Hf2ZrS6 (P-3m1, No. 164) by DFT-PBE (remark: doubtful: it includes the strain energy of another functional's geometry) -> formation energy from the elements -1.63 eV/atom
TaRhCo2 (P4/mmm) by PET-OMat-S (machine-learned potential) -> formation energy from the elements -0.34 eV/atom
Cd2PdIn (F-43m, No. 216) by DFT-r2SCAN -> formation energy from the elements -0.17 eV/atom
NiMo2 (Fm-3m, No. 225) by DFT-r2SCAN -> formation energy from the elements 0.73 eV/atom
PtNi3Si8 (R-3m, No. 166) by DFT-PBEsol (remark: doubtful: it includes the strain energy of another functional's geometry) -> formation energy from the elements -0.43 eV/atom
Tl2LiBiCl6 (P4/mmm) by DFT-r2SCAN (remark: doubtful: it includes the strain energy of another functional's geometry) -> formation energy from the elements -1.31 eV/atom
BaSrHf2O6 (P4/mmm) by DFT-PBEsol -> formation energy from the elements -3.44 eV/atom
SrAg4Bi2 (R-3m, No. 166) by revPBE -> formation energy from the elements -0.24 eV/atom
Ni4AgPdSn2 (R3m, No. 160) by DFT-PBEsol -> formation energy from the elements -0.09 eV/atom
MgCoZn8O10 (P3m1, No. 156) by PBE+U -> formation energy from the elements -1.85 eV/atom
ZrSiC2 (P3m1) by DFT-PBE (remark: doubtful: it includes the strain energy of another functional's geometry) -> formation energy from the elements -0.06 eV/atom
In2Ga2AlSb5 (R3m) by RPBE (remark: doubtful: it includes the strain energy of another functional's geometry) -> formation energy from the elements -0.13 eV/atom
K2AlBZrO6 (R3m, No. 160) by DFT-PBE -> formation energy from the elements -2.58 eV/atom
Dy2Ni3B6 (Cmmm, No. 65) by DFT-PBE -> formation energy from the elements -0.57 eV/atom
rhombohedral KNbO3 by DFT-PBEsol -> formation energy from the elements -2.65 eV/atom [measured: KNbO3 (orthorhombic perovskite, Amm2): formation enthalpy -1336 kJ/mol (powder, 298 K, oxide melt solution calorimetry with thermochemical cycle)]
Hf2RhGa (Pmmm, No. 47) by DFT-PBEsol -> formation energy from the elements -0.61 eV/atom
Ba2Sn (Pnma, No. 62) by PET-OMAD-S (machine-learned potential) -> formation energy from the elements -0.64 eV/atom
BaPbF2Cl2 (R-3m) by DFT-PBE -> formation energy from the elements -2.29 eV/atom
NaBiTeSe (P3m1, No. 156), P3m1 chemical order, 50% hetero-pairs by DFT (LDA) (remark: doubtful: it includes the strain energy of another functional's geometry) -> formation energy from the elements -0.37 eV/atom
Y2Ga3Al2N7 (R3m, No. 160) by DFT-PBE (remark: doubtful: it includes the strain energy of another functional's geometry) -> formation energy from the elements -0.69 eV/atom
rocksalt ZnO by DFT-PBE -> formation energy from the elements -1.29 eV/atom [measured: ZnO (zincite, P63mc): formation enthalpy -350.7 kJ/mol, or -1.817 eV/atom (298 K)]
MgMnF4 (Cmmm, No. 65) by LAK (remark: doubtful: it includes the strain energy of another functional's geometry) -> formation energy from the elements -3.52 eV/atom
WIr3O8 (C2/m, No. 12) by DFT-PBE (remark: doubtful: it includes the strain energy of another functional's geometry) -> formation energy from the elements -1.12 eV/atom
BiOF (Pbcm, No. 57) by SevenNet-l3i5+D3(BJ) (machine-learned potential) -> formation energy from the elements -1.93 eV/atom
PtTl4 (Im-3m, No. 229) by DFT-PBEsol -> formation energy from the elements 0.14 eV/atom
ScTaPd2Sn2 (R3m) by DFT-r2SCAN (remark: doubtful: it includes the strain energy of another functional's geometry) -> formation energy from the elements -0.63 eV/atom
VWSb2 (P-3m1) by DFT-r2SCAN (remark: doubtful: it includes the strain energy of another functional's geometry) -> formation energy from the elements 0.27 eV/atom
In2Ga2Sb3As (Pmm2, No. 25) by DFT-PBEsol -> formation energy from the elements -0.11 eV/atom
Mg7SSe6 (Imm2, No. 44) by PBE+D3(BJ) -> formation energy from the elements -1.28 eV/atom
InBNP (P3m1, No. 156) by DFT-PBEsol -> formation energy from the elements -0.20 eV/atom
B2NP (P-6m2, No. 187) by optB88-vdW (remark: doubtful: it includes the strain energy of another functional's geometry) -> formation energy from the elements 0.04 eV/atom
ordered Hf0.75Ti0.25O2 (I-42m, No. 121) by SevenNet-l3i5 (machine-learned potential) -> formation energy from the elements -3.38 eV/atom